When a (0001)-oriented film of Ni (about 12 Å thick, with copper in place of the outermost nickel) is calculated with r2SCAN meta-GGA, the magnetic moment is 0.45 μB/atom. When a neutral Zr vacancy in Zr3C2 (R-3c) (30-atom cell) is calculated with r2SCAN meta-GGA, the mean outward NN displacement Δr around the defect is 0.178 Å and the largest atomic shift in the host crystal is 0.234 Å. When the (110) surface of PdNiGeSi (Pmm2) (7.0 Å film) is calculated with DFT (PBE), the surface energy σ is 0.77 J/m2. We ran PW91 on hcp Ru(10$\bar{1}$0) surface (P6$_3$/mmc, No. 194) (14.1 Å thick layer) and found that its work function Φ is 4.94 eV. When the (10-10) surface of Ru (P63/mmc) is measured, the work function is 4.6 eV (single crystal, (10-10) face, recommended from several methods). When a 2D slab of ZrTiSn$_2$S$_8$ is calculated with r2SCAN meta-GGA, the electron affinity is 6.30 eV. When CrS$_2$(110) surface (I$\bar{4}$2d, No. 122) (7.2 Å thick layer) is calculated with PET-OMat-S (machine-learned potential), the surface energy σ is 0.00 J/m2. When the (110) surface of zinc-blende CdTe (F-43m) (11.4 Å film) is calculated with revPBE, the electron affinity is 3.54 eV. Experiment gives CdTe (F-43m) an electron affinity of 4.28 eV (p-type). We ran DFT (PBEsol) on the (110) surface of zinc-blende GaP (F-43m) (11.5 Å film) and found that its surface energy σ is 0.89 J/m2. In experiments on it, the surface energy is 1.5 J/m² (single crystal, (110) face, indentation bend fracture). We ran r2SCAN meta-GGA on a 2D slab of InGaSe$_2$ (R3m, No. 160) (number of layers: 1) (remark: doubtful) and found that its electron affinity is 4.36 eV. When beta-GaAlO$_3$(100) surface (C2/m, No. 12) (5.9 Å thick layer) is calculated with PBE0@PBE, the computed band-gap energy is 5.46 eV. As measured, GaAlO3 (alloy, R-3c) has a band gap of 6.45 eV (film, XPS energy-loss onset). We ran PET-MAD-S 1.6 (machine-learned potential) on the Cd$_{Zn}$ defect (site 2 of 2) in HgZnSe$_2$ (P3m1, No. 156) (substituted fraction x = 1/8) and found that its substitution energy is 0.12 eV. We ran r²SCAN+rVV10 on a 2D slab of Ga$_3$P$_3$H$_2$ (R3m, No. 160) (number of layers: 1) (remark: doubtful) and found that its IP is 3.64 eV.